Simulation summary

* trigonal RuLiF6 in P312, no. 149, -1.2% biaxial strain in the (0001) plane: DFT-LDA net moment 0.38 μB per atom
* tetragonal PdHfGe2 in P4/mmm, no. 123: SevenNet-0 (machine-learned potential) bulk modulus 114 GPa
* rhombohedral TiMgN2 in R-3m, no. 166, +2% biaxial strain in the (0001) plane: r2SCAN meta-GGA volume 10.1 Å³ per atom
* hexagonal Al2Pt3La in P6/mmm, no. 191: HSE06 hybrid DFT (remark: without LO-TO splitting) top optical phonon 371 cm⁻¹
* rhombohedral Zn4MgS5 in R3m, no. 160: PET-OMAD-S+D3(BJ) (machine-learned potential) (remark: without LO-TO splitting) top optical phonon 419 cm⁻¹
* trigonal AlGaSeS in P3m1, no. 156, -1% biaxial strain in the (0001) plane: DFT-LDA volume 22.3 Å³ per atom
* rhombohedral AuPd2RhMg4 in R-3m, no. 166, -2% uniaxial strain along [0001]: PET-MAD-S 1.6 (machine-learned potential) volume 15.6 Å³ per atom
* HfScZn2 in Fm-3m: vdW-DF3-opt1 bulk modulus 106 GPa
* trigonal AgCu2Ru in P3m1, no. 156: MACE-MPA-0 (machine-learned potential) lowest optical phonon at the zone centre (negative if imaginary) 60.07 cm⁻¹
* tetragonal GaIn5S8 in I-4, no. 82, at 8 GPa: r²SCAN+SOC density of states within about 0.4 eV of the Fermi level 0.170 states/eV per atom
* tetragonal Ga2CdSe4 in P-42m, no. 111: GW (G0W0 from r²SCAN) computed band gap 2.25 eV [observed: Ga2CdSe4 (I-4): band gap = 2.43 eV (single crystal, photoelectric measurements)]
* WMoRu5Ir in Amm2: rMS-RPBEl density of states within about 0.2 eV of the Fermi level 0.823 states/eV per atom
* tetragonal InNbTa2 in P4/mmm, no. 123: vdW-DF-cx volume 18.5 Å³ per atom
* M'-type TaYO4, -1.5% biaxial strain in the (010) plane: DD-PBE0 computed smallest direct gap 6.686 eV [observed: unstrained TaYO4 (C2/c): optical gap = 5.0 eV (single crystal, absorption edge from Tauc plots of polarized transmittance)]
* cubic SnLi3 in Fm-3m, no. 225, at 3 GPa: r2SCAN meta-GGA lattice constant a 6.386 Å, density 3.559 g/cm³, mean distance to the nearest neighbour 2.765 Å, mean distance from the Sn site to its 8 nearest neighbours 2.765 Å
* wolframite-type TaScO4, +1.5% biaxial strain in the (010) plane, other dimensions held: r2SCAN meta-GGA lowest optical phonon at the zone centre (negative if imaginary) 109.7 cm⁻¹